Simulation summary

BeCo2O3 in Imm2, -2% biaxial strain in the (001) plane / GGA-PBE / lattice constant a: 2.878 Å / lattice constant b: 8.910 Å / lattice constant c: 4.484 Å / density: 5.051 g/cm³ / mean distance to the nearest neighbour: 1.739 Å / shortest distance from O to its first shell of neighbours: 1.637 Å
Ga2AlAs3 in P3m1 / GGA-PBE / lattice constant a: 4.072 Å / lattice constant c: 9.967 Å / density: 4.540 g/cm³ / mean distance to the nearest neighbour: 2.490 Å / shortest distance from Ga to its first shell of neighbours: 2.494 Å / longest distance from Ga to its first shell of neighbours: 2.502 Å
hcp Ag, -1.5% equibiaxial strain in (0001) / GGA-PBE / lattice constant a: 2.889 Å / lattice constant c: 4.865 Å / density: 10.19 g/cm³ / mean distance to the nearest neighbour: 2.889 Å / shortest distance from Ag to its first shell of neighbours: 2.889 Å / longest distance from Ag to its first shell of neighbours: 2.949 Å; vs observed: unstrained Ag (Fm-3m): density = 10.5 g/cm³ (pure); unstrained Ag (P63/mmc): a = 2.93, c = 4.79 Å (diffraction)
monoclinic NbSb2 (niobium antimonide) in C2/m, No. 12, -1.2% equibiaxial strain in (010) / r²SCAN / lattice constant a: 10.16 Å / lattice constant b: 3.708 Å / lattice constant c: 8.296 Å / density: 8.260 g/cm³ / mean distance to the nearest neighbour: 2.848 Å / shortest distance from Sb to its first shell of neighbours: 2.785 Å; vs observed: NbSb2 (C2/m): a = 10.233, b = 3.63, c = 8.329 Å (powder X-ray diffraction, on the paper's own axes); unstrained NbSb2 (monoclinic, C2/m): density = 8.22 g/cm³
trigonal ZrMoSe3Te in P3m1, No. 156, -0.8% equibiaxial strain in (0001) / r²SCAN+rVV10 / lattice constant a: 3.494 Å / lattice constant c: 13.53 Å / density: 6.404 g/cm³ / mean distance to the nearest neighbour: 2.648 Å / shortest distance from Te to its first shell of neighbours: 2.912 Å / longest distance from Te to its first shell of neighbours: 2.912 Å
monoclinic TiPtNi2Si4 (titanium platinum nickel silicide) in Pm, No. 6, +0.8% equibiaxial strain in (001) / GGA-PBE / lattice constant a: 5.470 Å / lattice constant b: 3.763 Å / lattice constant c: 5.690 Å / density: 6.962 g/cm³ / mean distance to the nearest neighbour: 2.366 Å / shortest distance from Ni to its first shell of neighbours: 2.287 Å
hexagonal Na6SbBi in P-6m2, No. 187, +2% [0001] uniaxial strain / GGA-PBEsol / lattice constant a: 5.350 Å / lattice constant c: 9.721 Å / density: 3.229 g/cm³ / mean distance to the nearest neighbour: 3.148 Å / shortest distance from Bi to its first shell of neighbours: 3.089 Å / longest distance from Bi to its first shell of neighbours: 3.503 Å
HfZr2Ti2N5 in R3m / GGA-PBEsol / lattice constant a: 3.119 Å / lattice constant c: 38.21 Å / density: 8.149 g/cm³ / mean distance to the nearest neighbour: 2.191 Å / shortest distance from N to its first shell of neighbours: 2.137 Å / longest distance from N to its first shell of neighbours: 2.280 Å
trigonal CrTiHfN3 (chromium titanium hafnium nitride) in P3m1, No. 156, +2.4% [0001] uniaxial strain / GGA-PBEsol / lattice constant a: 3.046 Å / lattice constant c: 7.321 Å / density: 9.043 g/cm³ / mean distance to the nearest neighbour: 2.116 Å / shortest distance from Cr to its first shell of neighbours: 2.055 Å / longest distance from Cr to its first shell of neighbours: 2.109 Å
tetragonal Ba2PbSn3O9 (barium lead tin oxide) in P4/mmm, No. 123, under 5 GPa pressure / r²SCAN / lattice constant a: 4.079 Å / lattice constant c: 12.23 Å / density: 8.014 g/cm³ / mean distance to the nearest neighbour: 2.203 Å / shortest distance from Ba to its first shell of neighbours: 2.884 Å / longest distance from Ba to its first shell of neighbours: 2.897 Å
D019 Ti3Ga in P63/mmc / GGA-PBEsol / lattice constant a: 5.614 Å / lattice constant c: 4.591 Å / density: 5.653 g/cm³ / mean distance to the nearest neighbour: 2.758 Å / shortest distance from Ti to its first shell of neighbours: 2.747 Å / longest distance from Ti to its first shell of neighbours: 2.867 Å; vs observed: a = 5.741 Å (D0_19 (Ni3Sn type))
Bi2AlFeO6 in R3, -1.5% uniaxial strain along [0001] / GGA-PBEsol (remark: not the ground state) / lattice constant a: 5.487 Å / lattice constant c: 13.35 Å / density: 8.538 g/cm³ / mean distance to the nearest neighbour: 1.999 Å / shortest distance from Bi to its first shell of neighbours: 2.322 Å / longest distance from Bi to its first shell of neighbours: 2.444 Å
KLiNb2O6 in R3 / GGA-PBE / lattice constant a: 5.647 Å / lattice constant c: 14.23 Å / density: 4.157 g/cm³ / mean distance to the nearest neighbour: 1.983 Å
alpha-SnO, -2.25% equibiaxial strain in (001) / PBE+D3(BJ) / lattice constant a: 3.751 Å / lattice constant c: 4.823 Å / density: 6.592 g/cm³ / mean distance to the nearest neighbour: 2.220 Å / shortest distance from Sn to its first shell of neighbours: 2.220 Å / longest distance from Sn to its first shell of neighbours: 2.220 Å; vs observed: unstrained SnO (tetragonal, P4/nmm): a = 3.8, c = 4.84 Å; unstrained SnO (tetragonal, PbO (red) type, P4/nmm): density = 6.4 g/cm³ (X-ray)
Fe3CoPt4 in C2/m, +1% uniaxial strain along [001] / GGA-PBE / lattice constant a: 9.274 Å / lattice constant b: 5.423 Å / lattice constant c: 4.685 Å / density: 14.97 g/cm³ / mean distance to the nearest neighbour: 2.677 Å / shortest distance from Pt to its first shell of neighbours: 2.668 Å
rhombohedral VW2N3 (vanadium tungsten nitride) in R32, No. 155 / GGA-PBE / lattice constant a: 4.921 Å / lattice constant c: 8.425 Å / density: 12.99 g/cm³ / mean distance to the nearest neighbour: 2.146 Å
monoclinic ZrTi2PtSi4 (zirconium titanium platinum silicide) in Pm, No. 6, -1.5% [010] uniaxial strain / GGA-PBE / lattice constant a: 5.280 Å / lattice constant b: 3.684 Å / lattice constant c: 6.474 Å / density: 6.578 g/cm³ / mean distance to the nearest neighbour: 2.572 Å / shortest distance from Zr to its first shell of neighbours: 2.677 Å
6H-SiC in P63mc / GGA-PBEsol / lattice constant a: 3.081 Å / lattice constant c: 15.12 Å / density: 3.216 g/cm³ / mean distance to the nearest neighbour: 1.886 Å; vs observed: a = 3.081, c = 15.117 Å (6H, 297 K, Debye-Scherrer), density = 3210 kg/m³ (6H, 300 K)
orthorhombic ordered Sn0.25Ge0.5Si0.25O2 in Pmmm, No. 47, -1.5% equibiaxial strain in (001) / GGA-PBE / lattice constant a: 2.899 Å / lattice constant b: 6.272 Å / lattice constant c: 6.454 Å / density: 5.943 g/cm³ / mean distance to the nearest neighbour: 1.868 Å / shortest distance from O to its first shell of neighbours: 1.812 Å
monoclinic Ga2AlSbAs2 in Cm, No. 8, -2% equibiaxial strain in (001) / r²SCAN / lattice constant a: 13.39 Å / lattice constant b: 4.041 Å / lattice constant c: 5.897 Å / density: 5.026 g/cm³ / mean distance to the nearest neighbour: 2.465 Å / shortest distance from Al to its first shell of neighbours: 2.433 Å
orthorhombic Al3As2Sb in Imm2, No. 44, +1% equibiaxial strain in (001) / GGA-PBEsol / lattice constant a: 4.175 Å / lattice constant b: 12.52 Å / lattice constant c: 5.774 Å / density: 3.881 g/cm³ / mean distance to the nearest neighbour: 2.499 Å / shortest distance from As to its first shell of neighbours: 2.470 Å
orthorhombic Gd2FeB4 (gadolinium iron boride) in Ibam, No. 72 / PBE+U / lattice constant a: 7.859 Å / lattice constant b: 10.70 Å / lattice constant c: 5.176 Å
tetragonal VTiTaC3 (vanadium titanium tantalum carbide) in I4mm, No. 107 / GGA-PBEsol / lattice constant a: 3.048 Å / lattice constant c: 12.86 Å / density: 8.774 g/cm³ / mean distance to the nearest neighbour: 2.088 Å / shortest distance from Ti to its first shell of neighbours: 2.071 Å / longest distance from Ti to its first shell of neighbours: 2.214 Å
rhombohedral MgAl2ZrO6 (magnesium aluminum zirconium oxide) in R32, No. 155, under 4.5 GPa pressure / GGA-PBE / lattice constant a: 5.116 Å / lattice constant c: 12.51 Å / density: 4.664 g/cm³ / mean distance to the nearest neighbour: 1.910 Å / shortest distance from O to its first shell of neighbours: 1.875 Å / longest distance from O to its first shell of neighbours: 2.011 Å